Computed values

Task: estimate the HISS result for the (100) surface of RbCuCl3 (space group I4/mmm) (6.8 Å film).
Answer: electron affinity χ 6.17 eV

Q: What does hybrid DFT (HSE06) give for Sr2HgGe (space group Fm-3m, No. 225)?
A: The theoretical minimum direct energy gap is 0.398 eV.

Task: estimate the OFR2 result for Sn_In in Ca2Zn2In (space group P4/mbm, No. 127) (1/6 substitution) (remark: doubtful: it includes the strain energy of another functional's geometry).
Answer: energy of substitution -0.26 eV

Q: What does DFT (r2SCAN) give for the (100) surface of Sr2Ag2Ga (space group C2/c) (15.0 Å film)?
A: The γ_surf is 0.59 J m⁻².

Q: What does DFT (r2SCAN) give for Cd_Al (site 4 of 4) in Al7N2As5 (space group Cm, No. 8) (1/14 substitution)?
A: The energy of substitution is 1.76 eV.

Q: What does PBEsol+DMFT give for the (110) surface of ZrNiBi (space group F-43m) (4.4 Å film)?
A: The largest long-lived d-shell local moment in the paramagnetic state is 0.044 μ_B, the maximum equal-time d-shell moment is 1.012 μ_B and the quasiparticle mass renormalisation is 1.041.

Q: What does hybrid DFT (HSE06) give for a (001)-oriented surface of SrGa2Al (space group Pnma, No. 62) (d_slab = 5.7 Å)?
A: The DOS near EF (about ±0.2 eV) is 0.336 states/eV per atom.

Task: estimate the PET-MAD-S 1.6 (machine-learned potential) result for Zn_Ru in elemental ruthenium (1/36 substitution).
Answer: energy of substitution -0.06 eV

Q: What does DFT (r2SCAN) give for LaInOSe2 (space group Aem2, No. 39)?
A: The theoretical maximum gap around the Fermi energy is 1.305 eV and the theoretical energy of the lowest unoccupied state relative to the highest occupied state is 1.305 eV.

Task: estimate the DFT (r2SCAN) result for lanthanum orthotantalate (space group I41/a, No. 88).
Answer: atomic volume 14.1 Å³ per atom
Experiment gives LaTaO4 (Cmc21) a volume of 13.70 Å³/atom (diffraction).

Task: estimate the DFT (PBEsol) result for a (010)-oriented surface of Si3CSn2 (space group Cm, No. 8) (d_slab = 3.8 Å).
Answer: valence band maximum below the vacuum level 4.84 eV

Q: What does BLYP give for a (100)-oriented surface of Zr2N2O (space group C2/m, No. 12) (d_slab = 15.6 Å)?
A: The valence band maximum below the vacuum level is 3.35 eV.

Q: What does DFT (LDA) give for In4BiSb3O8 (space group R-3m, No. 166) (remark: doubtful: it includes the strain energy of another functional's geometry)?
A: The E_f is -1.49 eV atom⁻¹.

Task: estimate the HSE12s result for a (100)-oriented surface of Pd7Cu5 (space group C2/m, No. 12) (d_slab = 7.2 Å) (remark: doubtful: the cells may differ in a second way, such as a distortion that only some of them made, so their differences needn't come from the stated change).
Answer: DOS near EF (about ±0.2 eV) 0.288 states/eV per atom

Q: What does DFT (PBEsol) give for a (110)-oriented surface of Ni4Si (space group I4/m, No. 87) (d_slab = 11.5 Å)?
A: The γ_surf is 2.78 J m⁻².

Task: estimate the rev-vdW-DF2 result for an isolated sheet of cadmium dichloride (space group R-3m, No. 166) (3 monolayers).
Answer: energy of cleavage 0.20 J m⁻²

Q: What does hybrid DFT (HSE06) give for a (110)-oriented surface of Mg2TaN3 (space group C2/c, No. 15) (d_slab = 9.9 Å)?
A: The theoretical minimum direct energy gap is 2.986 eV.

Task: estimate the PET-OMat-S (machine-learned potential) result for neutral v_Co (site 1 of 4) in Ta2NbWCo8 (space group P3m1, No. 156) (36-atom cell, chemical potentials of the pure elements).
Answer: ΔEf 1.93 eV

Q: What does DFT (PBEsol) give for UAu2 (space group P6/mmm, No. 191) (remark: not the ground state)?
A: The atomic volume is 19.4 Å³ per atom.
Measurements on it find a volume of 20.31 Å³/atom (diffraction).

Task: estimate the hybrid DFT (HSE06) result for CuNi3Al6 (space group Amm2) (remark: doubtful: the cell and its end members may not have kept one structure).
Answer: ΔH_mix relative to Ni2Al3 (I4/mmm) and Cu2Al3 (I4/mmm) 2.962 meV per atom

Task: estimate the WC result for Pb substituting for Al in Ca3Al3Si2NbO14 (space group P321) (1 in 6).
Answer: theoretical energy of the lowest unoccupied state relative to the highest occupied state 0.189 eV

Q: What does DFT (r2SCAN) give for ScInGaAlAs4 (space group Pm, No. 6)?
A: The calculated density is 4.511 g/cm3, the mean nearest-neighbour distance is 2.512 Å, the cell length a is 7.290 Å, the lattice constant b is 4.137 Å, the lattice constant c is 7.294 Å and the conventional unit cell angle β is 111.5 degrees.

Task: estimate the r²SCAN+SOC result for a (10-10)-oriented surface of MgPdGa (space group P-62m, No. 189) (d_slab = 21.3 Å).
Answer: DOS near EF (about ±0.2 eV) 0.326 states/eV per atom

Task: estimate the DFT (PBEsol) result for a (101)-oriented surface of CaLa2Cu2O6 (space group I4/mmm, No. 139) (d_slab = 11.1 Å).
Answer: DOS near EF (about ±0.2 eV) 0.307 states/eV per atom

Task: estimate the TM result for HfTi3Ir2Al16 (space group I4mm, No. 107).
Answer: DOS near EF (about ±0.4 eV) 0.440 states/eV per atom

Task: estimate the DFT (r2SCAN) result for neutral Ru_Hf in Hf2MoRu (space group P4/mmm, No. 123) (32-atom supercell).
Answer: mean outward relaxation of the nearest neighbours around the defect -0.055 Å and maximum host-atom displacement 0.107 Å

Q: What does hybrid DFT (HSE06) give for CaYAuAg (space group F-43m, No. 216)?
A: The theoretical Eg is 0.00 eV.

Q: What does DFT (PBEsol) give for Hf substituting for Zr in Zr2MoB6 (space group P6/mmm) (1 in 12)?
A: The cell length a is 5.366 Å, the lattice constant c is 3.442 Å, the avg. dopant–NN distance (12 neighbors) is 2.483 Å and the volumetric strain based on volume per atom is -0.177 %.

Q: What does DFT (PBEsol) give for Cu_Zn (next to 4 Ir and 4 Zn) in TaIrZn2 (space group F-43m, No. 216) (1/16 substitution)?
A: The energy of substitution is 0.50 eV.

Task: estimate the mBEEF result for copper germanium telluride (space group P1, No. 1).
Answer: DOS near EF (about ±0.4 eV) 0.261 states/eV per atom

Task: estimate the HSEsol result for a (110)-oriented surface of Ca3Pt4Ga2 (space group C2/m, No. 12) (d_slab = 7.8 Å) (remark: doubtful: it includes the strain energy of another functional's geometry).
Answer: γ_surf 1.19 J m⁻²

Q: What does DFT (PBEsol) give for Ca2LaPt2 (space group I4/mmm, No. 139)?
A: The DOS near EF (about ±0.4 eV) is 0.619 states/eV per atom.